Calculated properties

Within revPBE, Ru2AuGa [P4/mmm] is found to have a cell volume per atom of 15.1 Å^3/atom.
Within DFT (r2SCAN), MgZn2O3 [P63mc] (at 3 GPa) is found to have a cell volume per atom of 11.6 Å^3/atom.
Ga3LuO6 [Cm] was studied in SevenNet-0 (machine-learned potential), where its cell volume per atom equals 12.6 Å^3/atom.
ordered Hf0.5Zr0.5Se2 [P-4m2] (at 3 GPa) was studied in WC, where its cell volume per atom equals 22.7 Å^3/atom.
Experimentally, unstrained HgTe (F-43m) has a volume of 34.01 Å³/atom (diffraction). Within PBE+D3, cinnabar-type mercury telluride (+1.5% biaxial strain in the (0001) plane) is found to have a cell volume per atom of 30.9 Å^3/atom.
In experiments on BaBr2 (Pnma), the volume is 33.90 Å³/atom (diffraction). orthorhombic BaBr2 [Pnma] was studied in DFT (PBE), where its cell volume per atom equals 35.4 Å^3/atom.
ordered Sn0.25Si0.75O2 [Fmm2] was studied in MACE-MPA-0 (machine-learned potential), where its cell volume per atom equals 20.2 Å^3/atom.
Within rigid-ion Morse (force field), Mg5ZnO6 [C2/m] (+0.75% biaxial strain in the (010) plane) is found to have a cell volume per atom of 9.5 Å^3/atom.